compound	space group	system	theory	remark	result	observed
o-Ni<sub>4</sub>B<sub>3</sub>	-	-	rev-vdW-DF2	-	volume per atom 8 Å³/atom	volume 8.36 Å³/atom (diffraction)
BiCu<sub>3</sub>O<sub>2</sub>(SeO<sub>3</sub>)<sub>2</sub>Cl	#59	-	r2SCAN+D4	-	a 6.303 Å; b 9.631 Å; lattice parameter c 7.211 Å	a = 6.354, b = 9.63, c = 7.22 Å (diffraction, on the paper's own axes)
UB<sub>4</sub>	#127	-	B3LYP	in its own antiferromagnetic order	net magnetization 0.0 μB/atom	-
rhombohedral perovskite CsGeI<sub>3</sub>	-	-	r2SCAN0	-	calculated lowest direct bandgap 2.17 eV	band gap 1.6 eV
BaTi<sub>5</sub>O<sub>11</sub>	#14	-	HSE06	-	a 7.527 Å; b 14.060 Å; lattice parameter c 9.937 Å; angle between the a and c axes 130.31 °	-
ScSI	#59	-	r2SCANh	-	formation energy -1.9 eV atom⁻¹	-
Sc<sub>2</sub>Al	#194	-	r2SCAN	-	volume per atom 21 Å³/atom	-
MnGa4	Im-3m	-	AM05	-	sound velocity, longitudinal 5.45 km/s; transverse sound velocity 3.28 km/s; θ<sub>D</sub> 422 K	Debye temperature 389 K (cubic PtHg4 type, calorimetric, relaxation calorimetry)
L12 ScPt3	Pm-3m	-	HSE06, corrected for spin-orbit coupling	-	formation energy -1.1 eV atom⁻¹	formation enthalpy -380 kJ/mol, or -0.98 eV/atom
C15 ZrCo2	Fd-3m	-	HSEsol	-	formation energy -0.1 eV atom⁻¹	formation enthalpy -107 kJ/mol (298 K, direct synthesis calorimetry)
CaCu5-type LaNi<sub>5</sub>	-	-	RPBE	-	orientation-averaged shear modulus G 54.8 GPa; isotropic Young's modulus 143 GPa; polycrystalline Poisson's ratio ν 0.306; elastic modulus C<sub>11</sub> 185 GPa; elastic modulus C<sub>12</sub> 95.9 GPa; elastic modulus C<sub>13</sub> 77.1 GPa	shear modulus 55.5 GPa (single crystal), Young's modulus 162.8 GPa (0 K, resonant ultrasound), Poisson's ratio 0.31 (ultrasound), C11 190 GPa (hexagonal), C12 96.9 GPa (hexagonal), C13 84.8 GPa (hexagonal)
Ag<sub>2</sub>WO<sub>4</sub>	#34	-	AM05	without LO-TO splitting	highest-frequency Γ mode without LO–TO splitting 871 cm-1	Ag2WO4 (Fd-3m): highest zone-centre phonon 912 cm⁻¹ (powder, micro-Raman)
YbTe	Fm-3m	-	MS2	without LO-TO splitting	highest-frequency Γ mode without LO–TO splitting 128 cm-1	zone-centre TO phonon 98 cm⁻¹ (IR)
CrB	Cmcm	-	HSEsol	in its own antiferromagnetic order	net magnetization 0.0 μB/atom	-
YPtSb	F-43m	-	SCAN	-	formation energy -1.5 eV atom⁻¹	-
InN	-	-	PBEsol	-	formation energy 0.0 eV atom⁻¹	formation enthalpy -4.6 kcal/mol (wurtzite, 298 K)
ilmenite NiTiO3	R-3	-	PBE+D3	D3 may have made this false	formation energy -2.1 eV atom⁻¹	formation enthalpy -1202 kJ/mol (298 K, Kubaschewski's thermochemical tables)
YB<sub>6</sub>	#221	-	r2SCAN+D3	-	sound velocity, longitudinal 8.92 km/s; transverse sound velocity 4.83 km/s; θ<sub>D</sub> 687 K	Debye temperature 570 K (diffraction, x-ray)
Ni<sub>2</sub>P	#189	-	PET-OMat (a learned potential that was trained on PBE), at its own relaxed structure and not DFT's	-	volume per atom 11 Å³/atom	volume 11.17 Å³/atom (diffraction)
cubic perovskite RbCaF<sub>3</sub>	-	-	optB86b-vdW	-	orientation-averaged shear modulus G 29.1 GPa; isotropic Young's modulus 73.8 GPa; polycrystalline Poisson's ratio ν 0.267; elastic modulus C<sub>11</sub> 116 GPa; elastic modulus C<sub>12</sub> 21.5 GPa; elastic modulus C<sub>13</sub> 21.5 GPa	shear modulus 27.28 GPa (cubic perovskite, 298 K, Hill average of measured single-crystal elastic constants, ultrasonic pulse), Poisson's ratio 0.27 (cubic perovskite, 298 K, Hill average of measured single-crystal elastic constants, ultrasonic pulse)
monoclinic GaTe	-	-	rVV10	-	a 17.498 Å; b 4.197 Å; lattice parameter c 10.590 Å; angle between the a and c axes 102.98 °	a = 17.404, b = 4.077, c = 10.456 Å (on the paper's own axes)
orthorhombic Ag<sub>8</sub>SnSe<sub>6</sub>	-	-	r2SCAN	it relaxed far from the starting structure	volume per atom 23 Å³/atom	volume 22.80 Å³/atom (diffraction)
alpha-Ca	-	-	vdW-DF2	-	net magnetization 0.0 μB/atom	-
C14 ScFe2	P63/mmc	-	PET-OMATPES (a learned potential that was trained on r2SCAN), at its own relaxed structure and not DFT's	-	formation energy -0.2 eV atom⁻¹	-
B2 TiFe	-	-	HSE06+D3	-	volume per atom 14 Å³/atom	volume 13.18 Å³/atom (diffraction)
chalcopyrite AgGaS<sub>2</sub>	-	based on the r²SCAN-rVV10 crystal structure	r2SCAN	-	electronic contribution to the dielectric constant 6.27	electronic permittivity 5.7 (optical reflectivity)
ordered chalcopyrite ZnSnP<sub>2</sub>	-	-	r2SCAN0	-	formation energy -0.3 eV atom⁻¹	formation enthalpy -86.6 kJ/mol
ScRh3	Pm-3m	-	optB88-vdW	-	volume per atom 15 Å³/atom	volume 14.81 Å³/atom (diffraction)
β-brass (CuZn)	#221	-	revPBE+D3	-	sound velocity, longitudinal 4.78 km/s; transverse sound velocity 2.22 km/s; θ<sub>D</sub> 284 K	Debye temperature 288 K (from elastic constants, low-temperature elastic constants)
ilmenite FeTiO<sub>3</sub>	#148	-	PBE	-	Fe spin magnetic moment m<sub>s</sub> 3.37 Bohr magnetons	ordered moment 4 μB (for Fe, approximate, neutron diffraction)
VMoO<sub>5</sub>	#85	-	r2SCANh	-	calculated E<sub>gap</sub> 2.6 eV	optical gap 0.9 eV (direct allowed extrapolation, lower of two edges, photoacoustic spectroscopy)
rock-salt SrTe	Fm-3m	-	HSE06	-	formation energy -2.0 eV atom⁻¹	-